Simulation summary

rhombohedral AgNO<sub>3</sub> (silver(I) nitrate) [R3c, #161] was studied in r²SCAN+rVV10, where its density ρ equals 4.70 g/cm3 and its energy of cohesion equals 3.64 eV/atom. Measurements on AgNO3 (orthorhombic, Pbca) find a density of 4.35 g/cm³.
tetragonal Rb<sub>2</sub>LiSbTe<sub>4</sub> [I-42m, #121] (temperature: 300) was studied in Boltzmann equation in PET-MAD (on a structure that the potential relaxed and DFT didn't), where its MFP below which phonons contribute 50% of κ<sub>lat</sub> at room temperature (ML potential, BTE) equals 6.5 nm.
Within Boltzmann equation in PET-MAD, on a structure that the potential relaxed and DFT didn't, rhombohedral TlLaSe<sub>2</sub> [R-3m, #166] (temperature: 300) is found to have a direction-averaged lattice thermal conductivity at room temperature from the phonon BTE with a machine-learning interatomic potential of 0.94 W/m·K, a maximum directional lattice thermal conductivity κ<sub>lat</sub> at room temperature (BTE with MLIP force constants) of 1.08 W/m·K, a LTC in the most thermally resistive direction at room temperature from the phonon Boltzmann equation with MLIP force constants of 0.67 W/m·K, a lattice thermal conductivity anisotropy ratio κ<sub>max</sub>/κ<sub>min</sub> at room temperature (BTE, machine-learned potential) of 1.62, a mean lattice contribution to the thermal conductivity at room temperature with all elements monoisotopic (Boltzmann equation, machine-learnt potential) of 0.95 W/m·K and a mode-averaged relative phonon linewidth ⟨Γ/ω⟩ (MLFF + BTE, 300 K) of 3.7 %.
Within r²SCAN+rVV10, CsSnI2Cl [Pnma] is found to have a hole effective mass in the heaviest direction of 9.72 mₑ, an energy separation between the highest and second-highest valence bands at the VBM k-point of 0.04 eV, a closest approach in energy of the next band to the lowest conduction band in the vicinity of the CBM of 0.00 eV, a minimum VB1–VB2 splitting over states near the VBM of 0.00 eV, an absolute CBM offset between spin channels of 0.00 eV and an absolute VBM offset between spin channels of 0.00 eV.
hexagonal GdCo<sub>3</sub>B<sub>2</sub> [P6/mmm, #191] was studied in PBEsol, where its mean linear thermal expansion coefficient at room temperature (full QHA, PBEsol) equals 8.2 ppm/°C and its proportion of the expansion from γ > 0 modes offset by γ < 0 modes at room temperature in PBEsol equals 0.0 %.
rucklidgeite (PbBi2Te4) [R-3m] was studied in r²SCAN+rVV10 (remark: without LO-TO splitting), where its highest phonon wavenumber at q = 0 (without LO–TO splitting) equals 143 cm⁻¹.
cubic Ba<sub>2</sub>RuH<sub>6</sub> [Fm-3m, #225] was studied in G₀W₀@r²SCAN (with r²SCAN's spin-orbit coupling added), where its calculated E<sub>g</sub>^dir (G0W0+SOC) equals 3.54 eV and its calculated minimum direct gap minus fundamental gap from G0W0 with spin-orbit coupling equals 0.23 eV.
Within r2SCAN, Pt2CdZn [I4/mmm] is found to have a volume of 15.7 Å3/atom. Experimentally, Pt2CdZn (P4/mmm) has a volume of 15.22 Å³/atom (diffraction).
Within r²SCAN+rVV10, monoclinic Sr<sub>3</sub>Mn<sub>4</sub>Hg<sub>2</sub>P<sub>6</sub> [C2/m, #12] is found to have a volume of 21.8 Å3/atom.
jeppeite (potassium hexatitanate) was studied in r²SCAN+rVV10, where its density ρ equals 3.61 g/cm3 and its energy of cohesion equals 6.50 eV/atom. In experiments on it, the density is 3.3 g/cm³ (single crystal, 298 K).
Within r²SCAN, for one domain at 0 K, Tl3PO4 [P63] is found to have an absolute c-axis piezoelectric strain coefficient d<sub>33</sub> of 8.4 pC/N.
Within r2SCAN, Li2SiF6 [P-31m] is found to have a magnetization M of 0.00 μB per atom.
molybdomenite (lead selenite) was studied in r²SCAN+rVV10, where its magnetization M equals 0.00 μB per atom.
tetragonal Pd<sub>2</sub>Bi [I4/mmm, #139] was studied in PBE, where its density ρ equals 11.86 g/cm3, its decomposition energy ΔE<sub>d</sub> (compound minus competing phases) equals 29 meV/atom, its energy of cohesion equals 3.56 eV/atom and its density of states at the Fermi energy equals 0.58 per eV per atom.
Within anisotropic Eliashberg theory in PBEsol, tetragonal Nb<sub>5</sub>Bi<sub>2</sub> [I4/mmm, #139] is found to have a critical temperature within the anisotropic Migdal–Eliashberg formalism of 2.4 K.
orthorhombic MgAuGa [Pnma, #62] was studied in r2SCAN, where its spectral width of the hyperbolic region equals 0.00 eV, its CIELAB chroma C*<sub>ab</sub> equals 5, its lightness L* equals 80, its color coordinate a* equals 2, its b* equals -4 and its lowest plasma energy E<sub>p</sub> over electric-field directions equals 5.60 eV.
Within r2SCAN, PtIn8Pb2 [P4/mmm] is found to have a volume of 26.6 Å3/atom.
Within r²SCAN, of the electrons alone, at long wavelengths, monoclinic La<sub>2</sub>BeO<sub>4</sub> [P2<sub>1</sub>/c, #14] is found to have an index of refraction of 2.123 and a n<sub>max</sub> − n<sub>min</sub> of 0.063.
Within G₀W₀@r²SCAN (with r²SCAN's spin-orbit coupling added), rhombohedral AgSbP<sub>2</sub>Se<sub>6</sub> [R-3, #148] is found to have a calculated E<sub>g</sub>^dir (G0W0+SOC) of 2.01 eV and a calculated minimum direct gap minus fundamental gap from G0W0 with spin-orbit coupling of 0.03 eV.
Within r²SCAN+rVV10, monoclinic Cs<sub>2</sub>GeO<sub>3</sub> (cesium metagermanate) [C2/m, #12] is found to have a volume of 21.6 Å3/atom. Experiment gives Cs2GeO3 (P21/c) a volume of 22.51 Å³/atom (diffraction).
YH3 [Fm-3m] was studied in r2SCAN, where its density ρ equals 4.45 g/cm3, its decomposition energy ΔE<sub>d</sub> (compound minus competing phases) equals 85 meV/atom, its energy of cohesion equals 3.41 eV/atom and its density of states at the Fermi energy equals 0.07 per eV per atom. Experimentally, YH3 (hexagonal, P-3c1) has a density of 3.946 g/cm³.
Within r2SCAN, rhombohedral ZrTiN<sub>2</sub> [R-3m, #166] is found to have a volume of 10.8 Å3/atom.
Within r2SCAN, orthorhombic CaIrB [Cmce, #64] is found to have a density ρ of 7.49 g/cm3, a decomposition energy ΔE<sub>d</sub> (compound minus competing phases) of 16 meV/atom, an energy of cohesion of 5.77 eV/atom and a density of states at the Fermi energy of 0.29 per eV per atom.
Within r²SCAN+rVV10, TlScS2 [P63/mmc] is found to have a low-frequency dielectric constant of 25.7.
hexagonal Li<sub>2</sub>BaSrBi<sub>2</sub> [P-6m2, #187] was studied in r²SCAN+rVV10, where its hole effective mass in the heaviest direction equals 0.65 mₑ, its energy separation between the highest and second-highest valence bands at the VBM k-point equals 0.11 eV, its closest approach in energy of the next band to the lowest conduction band in the vicinity of the CBM equals 0.09 eV, its minimum VB1–VB2 splitting over states near the VBM equals 0.03 eV, its larger of the average electron and hole effective masses equals 0.42 mₑ and its contrast between electron and hole directions equals 22.3.
orthorhombic K<sub>2</sub>CuAs [Cmcm, #63] was studied in r2SCAN, where its ΔH<sub>f</sub> equals -0.46 eV/atom.
Within HSE06, changed by as much as spin-orbit coupling changes PBE's, TlLu(SO4)2 [R-3] (gap: HSE06, wavelength: 589, thickness: 500) is found to have a calculated SOC-corrected band gap of 6.14 eV.
trigonal LiAlMo<sub>2</sub>O<sub>8</sub> (lithium aluminum molybdate) [P-3m1, #164] was studied in r2SCAN, where its volume equals 12.6 Å3/atom. When LiAlMo2O8 (P-1) is measured, the volume is 12.83 Å³/atom (diffraction).
tetragonal LaZnPO [P4/nmm, #129] was studied in r2SCAN, where its largest principal value of the r2SCAN BTE lattice thermal conductivity tensor at room temperature equals 10.02 W/m·K, its Λ<sub>50</sub> at room temperature (phonon BTE, r2SCAN) equals 30.5 nm, its mean κ<sub>lat</sub> at room temperature with no phonon–isotope scattering (r2SCAN phonon BTE) equals 8.02 W/m·K and its relative weight of four-phonon processes in the scattering of heat-conducting phonons at room temperature (r2SCAN Boltzmann transport) equals 7 %.
rhombohedral Ca<sub>2</sub>MnZnSb<sub>2</sub>F<sub>2</sub> [R3m, #160] was studied in r2SCAN, where its max. atomic moment equals 4.12 μ_B, its J<sub>s</sub> equals 0.00 T and its energy of the lowest non-ferromagnetic order relative to the ferromagnetic state equals -141 meV per magnetic atom.
ThTe2Br2 [C2/m] was studied in HSE06, where its calculated min. direct gap equals 1.03 eV.
orthorhombic FrGaSi<sub>2</sub>O<sub>6</sub> [C222<sub>1</sub>, #20] was studied in r2SCAN, where its magnetization M equals 0.00 μB per atom.